DFT results

## Ga4AlN2As3 (R3m)
DFT-HSE06 results
formation energy from the elements: -0.24 eV per atom

## Ag$_{2}$InAuSn$_{2}$ (#115)
DFT-HSE06 results
formation energy from the elements: 0.07 eV per atom

## Pb$_{4}$AsI$_{5}$ (#12)
DFT-r2SCAN results
formation energy from the elements: -0.73 eV per atom

## MgAlInSe$_{4}$ (#74)
DFT-r2SCAN results
formation energy from the elements: -1.00 eV per atom

## Fr$_{2}$KYI$_{6}$ (#225)
PET-MAD-S 1.6 (machine-learned potential) results
formation energy from the elements: -1.86 eV per atom

## CaF2-type platinum dialuminide
SevenNet-l3i5 (machine-learned potential) results
formation energy from the elements: -0.92 eV per atom
experimental value: formation enthalpy = -252 kJ/mol, or -0.8706 eV/atom (quoted from the de Boer and Pretorius compilations)

## Ba$_{2}$SrIn$_{2}$AsP$_{3}$ (#8)
DFT-r2SCAN results
formation energy from the elements: -1.01 eV per atom

## CsRbAuP (P21/m)
RPA@r²SCAN results
formation energy from the elements: -0.52 eV per atom